Calculated properties

| crystal | symmetry | system | theory | remark | result | experiment |
|---|---|---|---|---|---|---|
| CeFe₂Si₂(105) | I4/mmm, #139 | - | r2SCAN meta-GGA | - | γ_surf 1.65 J m-2 | - |
| InNbTeO₅(TeO₃) | Pca2₁, #29 | - | r2SCAN meta-GGA | - | shear elastic modulus 41 GPa; elastic modulus 105 GPa | - |
| Fe₃Pt₇(110) | C2/m, #12 | - | r2SCAN meta-GGA | - | γ_surf 1.96 J m-2 | - |
| V₆Si₅(170) | Ibam, #72 | - | GGA-PBEsol | - | E_vac − E_F 4.44 eV | - |
| Sc₁₅In₁₆GaO₄₈ | R3, #146 | - | r2SCANh | - | net spin moment 0.00 μB/atom | - |
| AgZn₇Ni₈O₁₆ | R-3m, #166 | - | HSE06 hybrid DFT | - | ΔH_f -1.31 eV/atom | - |
| pyroxene-type BiGaO₃(001) | - | - | r2SCAN meta-GGA | - | γ_surf 0.66 J m-2 | - |
| Ca₃CuAg(010) | Pmc2₁, #26 | - | r2SCAN+rVV10 | - | E_vac − E_F 2.94 eV | - |
| FeCo₂ | P4/mmm, #123 | - | r2SCAN meta-GGA | - | mass density 8.58 g/cm³; energy relative to competing phases 11 meV per atom; E_coh per atom 4.83 eV/atom; density of states at the Fermi energy 0.70 per eV per atom | - |
| Ti₅Co₂Zn₄ | I4/mmm, #139 | - | r2SCAN meta-GGA | - | surface energy weighted by Wulff facet area fractions 1.78 J m-2; elongation ratio of the Wulff shape 1 | - |
| Mg₇Al₂₂O₄₀ | Cm, #8 | - | r2SCAN meta-GGA | - | B_0 203 GPa | - |
| YBO₃ | P2₁/c, #14 | - | r2SCAN+rVV10 | - | average volume per atom 11.8 Å3/atom | YBO3 (Cmcm): volume = 10.89 Å³/atom (diffraction) |
| Nb₃Tc₂ | I4/mmm, #139 | - | r2SCAN meta-GGA | - | net spin moment 0.00 μB/atom | - |
| CaTeO₃ | Pca2₁, #29 | - | r2SCAN+rVV10 | - | mass density 4.26 g/cm³; energy relative to competing phases 48 meV per atom; E_coh per atom 4.79 eV/atom | - |
| Sn₂As₂Te₅ | P-3m1, #164 | - | vdW-DF-cx | - | work function difference ΔΦ between the two faces of a free-standing layer 0.00 eV | - |
| In₂Ti₅N₃(01-18) | R-3m, #166 | - | r2SCAN meta-GGA | - | E_vac − E_F 3.42 eV | - |
| PtSi₆₄ | R-3m, #166 | Zn interstitial | r2SCAN, against HSE06's band edges | - | donor ionization energy 0.16 eV; distance of the deepest charge transition level from the closer band edge 0.16 eV | - |
| perovskite-type EuRh₃B | - | - | the free ion's multiplets | - | 300 K effective moment of the f-block ion in the free-ion limit 3.1 Bohr magnetons | - |
| Zr3CdN | Pm-3m | (110) surface | r2SCAN meta-GGA | - | E_vac − E_F 3.49 eV | - |
| Pd₅HgAs | P4/mmm, #123 | - | r2SCAN meta-GGA | - | ΔH_f -0.33 eV/atom | - |
| Co(SCN)2 | C2/m | - | r2SCAN+rVV10 | - | mass density 2.77 g/cm³; energy relative to competing phases 360 meV per atom; E_coh per atom 5.03 eV/atom | density = 1.955 g/cm³ |
| B20 CrGe | P213 | - | GGA-PBEsol | - | maximum on-site magnetic moment 0.70 Bohr magnetons; magnetization 0.33 T; magnitude of the spin polarisation P at the Fermi energy 28 %; energy of the lowest non-ferromagnetic order relative to the ferromagnetic state 5 meV per magnetic atom | - |
| Co2Ga2Ge | P-3m1 | - | r2SCAN meta-GGA | - | shear elastic modulus 82 GPa; elastic modulus 210 GPa | - |
| Ca₃Ga₃Si₂ | Cmcm, #63 | - | r2SCAN meta-GGA | - | average volume per atom 22.6 Å3/atom | - |
| Ba₃Zn₅In₂O₁₁ | F-43m, #216 | - | r2SCAN meta-GGA | - | B_0 113 GPa | - |
| rock-salt RbBr | Fm-3m, #225 | - | r2SCAN meta-GGA | - | B_0 14 GPa | bulk modulus = 13.24 GPa (NaCl structure, ultrasonic) |
| Li₂PbGeS₄(101) | I-42m, #121 | - | r2SCAN meta-GGA | may be polar | γ_surf 0.83 J m-2 | - |
| Hf₄PbC₃ | P6₃/mmc, #194 | - | r2SCAN meta-GGA | - | ΔH_f -0.93 eV/atom | - |
| Sc₉In₃O₂ | P-3m1, #164 | - | r2SCAN meta-GGA | - | maximum on-site magnetic moment 0.28 Bohr magnetons; magnetization 0.16 T; magnitude of the spin polarisation P at the Fermi energy 11 %; energy of the lowest non-ferromagnetic order relative to the ferromagnetic state 4 meV per magnetic atom | - |
| BaCdAsF | P4/nmm, #129 | - | a search for surface states (r2SCAN) | - | theoretical in-gap extent of unoccupied surface states below the bulk CBM 0.00 eV; theoretical extent of occupied surface states into the band gap 0.16 eV; theoretical total in-gap energy width of surface states 0.16 eV | - |
| YPt₈P₂(11-2) | C2/m, #12 | - | r2SCAN meta-GGA | - | E_vac − E_F 5.01 eV | - |
| beta-Ti₃Au | Pm-3n, #223 | - | r2SCAN meta-GGA | the magnetic order is undecided | maximum on-site magnetic moment 0.29 Bohr magnetons; magnetization 0.00 T; magnitude of the spin polarisation P at the Fermi energy 0.00 %; energy of the lowest non-ferromagnetic order relative to the ferromagnetic state -5 meV per magnetic atom | - |